Calculated properties

Within r2SCAN, K2Ag (P6/mmm, no. 191) is found to have an average volume per atom of 38 A^3/atom.

Within optB88-vdW, HfRh4In2Si (P4/mmm, no. 123) is found to have an average volume per atom of 16 A^3/atom.

Within PBEsol, SnSi6C7 (Imm2, no. 44) is found to have an average volume per atom of 11 A^3/atom.

Nb2C (P-3m1) was studied in PBEsol, where its average volume per atom equals 14 A^3/atom.

Within HSE06, CsK2AsO4 (I-42m, no. 121) is found to have an average volume per atom of 21 A^3/atom.

InGa3Al2N6 (R3, no. 146) (-2% (11-20) biaxial strain) was studied in PET-OMat-S (machine-learned potential), where its average volume per atom equals 12 A^3/atom.

TiCoGe (P6_3mc, no. 186) was studied in LDA, where its average volume per atom equals 13 A^3/atom.

Within GFN1-xTB (tight binding), Sn4GeSi7 (P3m1) is found to have an average volume per atom of 25 A^3/atom.

In experiments on CuWO4 (P-1), the volume is 11.10 Å³/atom (diffraction). Within PET-OMat-S (machine-learned potential), triclinic CuWO4 (P-1) is found to have an average volume per atom of 12 A^3/atom.

TaMoCr2C2 (Pm) was studied in HSE06, where its average volume per atom equals 11 A^3/atom.

Within LDA, Sc2MnCdC (P4/mmm, no. 123) (remark: not the ground state; doubtful) is found to have an average volume per atom of 15 A^3/atom.

Within PBEsol, Ag2CdGeSeTe3 (P1, no. 1) (remark: doubtful: a label or description may not fit the structure that was computed) is found to have an average volume per atom of 30 A^3/atom.

Within PBEsol, Y3Ni4As4 (Immm) is found to have an average volume per atom of 17 A^3/atom.

Within r2SCAN, NbAl8 (I4/mmm) is found to have an average volume per atom of 16 A^3/atom.

Cr2NbWN4 (P3m1) (-0.8% biaxial strain in the (0001) plane) was studied in r2SCAN, where its average volume per atom equals 11 A^3/atom.

Fe3Ni2 (R-3m, no. 166) was studied in r2SCAN, where its average volume per atom equals 11 A^3/atom.

ordered Fr2MgSe1.5S0.5 (Cm, no. 8) was studied in r2SCAN, where its average volume per atom equals 38 A^3/atom.

Measurements on unstrained Y2Zn17 (R-3m) find a volume of 16.07 Å³/atom (diffraction). Within LDA, Y2Zn17 (R-3m) (+1.2% biaxial strain in the (0001) plane) is found to have an average volume per atom of 14 A^3/atom.

Within EAM (force field), Fe2Co7Pd3 (Cm, no. 8) is found to have an average volume per atom of 12 A^3/atom.

Within r2SCAN, Nb3Ni4 (I4/mmm, no. 139) (+0.75% (110) biaxial strain) is found to have an average volume per atom of 14 A^3/atom.

Within PET-OMat-S (machine-learned potential), Zn7Al3 (C2/m, no. 12) is found to have an average volume per atom of 16 A^3/atom.

Ga2AlAs3 (I-4m2) (-2.4% biaxial strain in the (001) plane) was studied in PET-OMat-S (machine-learned potential), where its average volume per atom equals 23 A^3/atom.

Within r2SCAN, HgGaAlSe3Te (P1) is found to have an average volume per atom of 28 A^3/atom.

Tl3ErV2O8 (P-3m1, no. 164) was studied in PET-OMat-S (machine-learned potential), where its average volume per atom equals 18 A^3/atom.

Measurements on unstrained TiPt8 (I4/mmm) find a volume of 14.96 Å³/atom (diffraction). TiPt8 (I4/mmm, no. 139) (-2% [110] uniaxial strain) was studied in r2SCAN, where its average volume per atom equals 15 A^3/atom.

Experimentally, Cu2O (Pn-3m) has a volume of 12.96 Å³/atom (diffraction). cuprous oxide (Imma, no. 74) was studied in PBEsol, where its average volume per atom equals 13 A^3/atom.

Within HSE06, Pd7Pb (Fm-3m, no. 225) (6 GPa) is found to have an average volume per atom of 15 A^3/atom.

Experimentally, GaTe (C2/m) has a volume of 29.94 Å³/atom (diffraction). rock-salt GaTe (Fm-3m) was studied in HISS, where its average volume per atom equals 25 A^3/atom.

Within r2SCAN, MoRu5 (Cmmm, no. 65) is found to have an average volume per atom of 14 A^3/atom.

BaPd2Sb2 (I4/mmm) (+3.6% uniaxial strain along [100]) was studied in r2SCAN, where its average volume per atom equals 25 A^3/atom.

Within CHGNet 0.3.0 (machine-learned potential), Rb3ErV2O8 (P-3m1, no. 164) (-1.2% (11-20) biaxial strain) (remark: not the ground state) is found to have an average volume per atom of 18 A^3/atom.

Ag2CoNiAl4 (P4mm, no. 99) was studied in r2SCAN, where its average volume per atom equals 14 A^3/atom.